Computed values

PBEsol predicts that RhAg4 (I4/m) (under uniaxial strain of +1.2% in the [001] direction) has a softest optical mode frequency at q = 0 (negative if unstable) of 114.9 cm-1.
r2SCAN predicts that LaInGe (C2/m) has a ΔEf of -0.68 eV atom⁻¹.
HSE06 predicts that Mn2FeMoO6 (R3) (remark: doubtful) has a highest spin moment of any atom of 4.222 μB. In experiments on it, the ordered moment is 4 μB (for Mn, 10 K, powder neutron diffraction).
r2SCAN gives 10H-SiC (P3m1) (+1% biaxial strain in the (10-10) plane) a softest optical mode frequency at q = 0 (negative if unstable) of 92.86 cm-1, an average electronic part of the relative permittivity of 6.661 and a n∞ (orientational average) of 2.581. As measured, unstrained SiC (6H, P63mc) has a refractive index of 2.655. As measured, unstrained SiC (phase not stated) has an electronic permittivity of 6.7 (approximate).
HSE06 gives Sc2SnS4 (C2/m) a ΔEf of -1.63 eV atom⁻¹.
r2SCAN predicts that In3Al2As3Bi2 (R3m) (lattice parameters set to In3Al2As3Sb2 values) has a theoretical band gap of 0.00 eV.
HISS gives Ga3AlNSb2As (Pm) a cell volume per atom of 21.4 Å³ per atom.
PBEsol on HSE06 bands + spin-orbit coupling gives MgHgO2 (R-3m) (under uniaxial strain of +1.2% in the [0001] direction) a directionally averaged electron mobility at room temperature of 129.0 cm²/(V s), an electron mobility μe in the loading direction at room temperature of 64.06 cm²/(V s) and a mean electron mobility transverse to the applied stress at room temperature of 161.4 cm²/(V s).
HISS predicts that Sn4S7Te (R3m) has a cell volume per atom of 24.4 Å³ per atom.
r2SCAN predicts that Cs4BaSr3As2Sb2 (Fmm2) has a cell volume per atom of 46.1 Å³ per atom.
PBEsol+DMFT gives TiCo2Ni (P4/mmm) a largest screened d-shell local moment in the paramagnetic phase of 0.439 μB, a largest unscreened (instantaneous) d-shell local moment of 1.616 μB and a quasiparticle mass renormalization of 1.742.
r2SCAN gives RbK3Se2 (P-4m2) a cell volume per atom of 39.3 Å³ per atom.
r2SCAN gives Pb2HgS2Se (P1) a unit-cell parameter a of 4.285 Å, a unit cell dimension b of 4.498 Å, a lattice parameter c of 9.075 Å, a density ρ of 7.636 g/cc, a nearest-neighbor distance averaged over all atoms of 2.664 Å and a mean nearest-neighbour (NN) distance of mercury for a coordination number of 4 of 2.645 Å.
r²SCAN+D3(BJ) predicts that Ga2Se2S (Cm) ((100) biaxial strain, ε∥ = -4.5%, ε⊥ = 0) has a strain energy Es of 49.77 meV/atom and a mean biaxial stress (tension positive) of -8.810 GPa.
r2SCAN predicts that Zr2MoAu (Fm-3m) has a unit-cell parameter a of 6.731 Å, a density ρ of 10.35 g/cc and a nearest-neighbor distance averaged over all atoms of 2.915 Å.
LDA gives Sb2S5 (C2/c) a softest optical mode frequency at q = 0 (negative if unstable) of 36.13 cm-1.
r2SCAN gives Sb2GeO5 (Cmc21) a density ρ of 5.729 g/cc, a nearest-neighbor distance averaged over all atoms of 1.865 Å, a unit-cell parameter a of 16.58 Å, a unit cell dimension b of 5.124 Å, a lattice parameter c of 5.408 Å and a mean nearest-neighbour (NN) distance of antimony for a coordination number of 6 of 2.376 Å.
spline MEAM (force field) predicts that Si-III ((001) biaxial strain, ε∥ = -3%, ε⊥ = 0) has a strain energy Es of 49.54 meV/atom and a mean biaxial stress (tension positive) of -15.66 GPa.
optB86b-vdW predicts that RuCu3Al4 (P4/mmm) has a ΔEf of -0.34 eV atom⁻¹.
vdW-DF2 predicts that Si3C (P-3m1) (+3% uniaxial strain along [11-20]) has a softest optical mode frequency at q = 0 (negative if unstable) of 98.14 cm-1.
PBEsol gives Al3P2As (P-4m2) a static dielectric constant ε0 of 10.8.
DD-r²SCANH predicts that In2Al2P3As (P-4m2) has a theoretical band gap of 2.14 eV.
TM predicts that Co3Al2Ga (P-3m1) has a cell volume per atom of 11.3 Å³ per atom.
HSE06 predicts that RbCu3TeSe (P3m1) has a density ρ of 4.268 g/cc, a nearest-neighbor distance averaged over all atoms of 2.544 Å, a unit-cell parameter a of 5.520 Å, a lattice parameter c of 7.117 Å and an average Te-site bond length (3 nearest neighbors) of 2.468 Å.
r²SCAN+D3(BJ) predicts that Bi2Se2IBr (Pm) (under uniaxial strain of +2.4% in the [001] direction) (remark: without LO-TO splitting) has a maximum zone-center phonon frequency (no LO-TO splitting) of 178 cm-1.
LDA predicts that RbMgAsBr6 (P312) has a cell volume per atom of 33.0 Å³ per atom.
evGW@r²SCAN gives Cs2Na2HgAs2 (R-3m) a theoretical band gap of 1.81 eV.
r²SCAN+SOC gives CoPt3 (Pm-3m) (-1.5% biaxial strain in the (001) plane) (remark: doubtful: the run may have ended in a false, metastable or unconverged electronic or spin state) a magnetic moment per atom of 0.79 μ_B/atom. When unstrained Co0.25Pt0.75 (Pm-3m) is measured, the saturation moment per atom is 0.61 μB.
HSEsol gives CaZr2TeO8 (Cmmm) a bulk modulus B of 195 GPa.
r2SCAN predicts that NiB (Cmcm) has a unit-cell parameter a of 2.918 Å, a unit cell dimension b of 7.307 Å, a lattice parameter c of 2.963 Å, a density ρ of 7.307 g/cc and a nearest-neighbor distance averaged over all atoms of 1.934 Å. Measurements on it find a = 2.93 Å (oC8, on the paper's own axes) and a density of 7.13 g/cm³ (CrB type).
PET-MAD-S 1.6 (machine-learned potential) predicts that ScLa2Y (I-4m2) has a ΔEf of 0.06 eV atom⁻¹.
mBEEF gives AuPd2In (I4/mmm) a cell volume per atom of 16.4 Å³ per atom.